DFT results

## PbCNi3 (space group Pm-3m), on the lattice of MgCNi3
MACE-MPA-0 (machine-learned potential) results
bulk modulus: 272 GPa

## bcc cesium
PBE+D3(BJ) results
bulk modulus: 2 GPa
measured: bulk modulus 2.1 GPa (corrected to 0 K and for zero-point phonon effects)

## Sc2O2Se (space group I4/mmm)
MACE-MPA-0 (machine-learned potential) results
bulk modulus: 85 GPa

## LiMg2 (space group P63/mmc)
MEAM (force field) results
bulk modulus: 25 GPa

## VHf2O6 (space group P-3m1)
PET-OMat-S (machine-learned potential) results
bulk modulus: 245 GPa

## Ni3Co3FeMn (space group Pmmm)
PET-OMat-S (machine-learned potential) results
bulk modulus: 164 GPa

## VWO4 (space group Cmmm)
PET-OMat-S (machine-learned potential) results
remark: doubtful: it relaxed to a cell whose proportions differ from the given one's by over 8%
bulk modulus: 211 GPa

## Ga4PSb3 (space group Pmm2)
r²SCAN results
bulk modulus: 60 GPa

## MgAg2SiS4 (space group P1)
MACE-MPA-0 (machine-learned potential) results
bulk modulus: 55 GPa

## In7Au4Sb (space group Amm2)
PET-OMAD-S (machine-learned potential) results
bulk modulus: 70 GPa

## CoMnB2 (space group P21/m)
MACE-MPA-0 (machine-learned potential) results
remark: not the ground state
bulk modulus: 215 GPa

## HfZrGe2O8 (space group C222)
MACE-MPA-0 (machine-learned potential) results
bulk modulus: 167 GPa

## IrRhAl2 (space group P4/mmm)
MACE-MPA-0 (machine-learned potential) results
bulk modulus: 231 GPa

## PdMgTe4 (space group P21/c)
SevenNet-0 (machine-learned potential) results
bulk modulus: 42 GPa

## AlGa2P3 (space group I-4m2), on the lattice of Ga2AlAs3
GGA-PBEsol results
bulk modulus: 49 GPa

## Cd3Hg3Zn2Se8 (space group Cmm2)
PET-OMat-S (machine-learned potential) results
bulk modulus: 45 GPa

## CsH2SbO4 (space group P21)
MACE-MPA-0 (machine-learned potential) results
bulk modulus: 17 GPa

## In4P2AsSb (space group Cm)
MACE-MPA-0 (machine-learned potential) results
bulk modulus: 54 GPa

## Tl4C3 (space group R-3m)
PET-OMat-S (machine-learned potential) results
bulk modulus: 63 GPa

## gallium arsenide (GaAs)
GGA-PBEsol results
bulk modulus: 70 GPa
measured: bulk modulus 75.5 GPa (300 K, adiabatic)

## Zn5CuO6 (space group P3m1)
SevenNet-l3i5 (machine-learned potential) results
bulk modulus: 126 GPa

## MnCoSb (space group I-4m2)
MACE-MPA-0 (machine-learned potential) results
remark: not the ground state
bulk modulus: 116 GPa

## cobalt (Co) (space group Fm-3m)
GGA-PBE results
bulk modulus: 214 GPa
measured: bulk modulus 187 GPa (fcc)

## Heusler MnNi2Sn (space group Fm-3m)
GGA-PBE results
bulk modulus: 142 GPa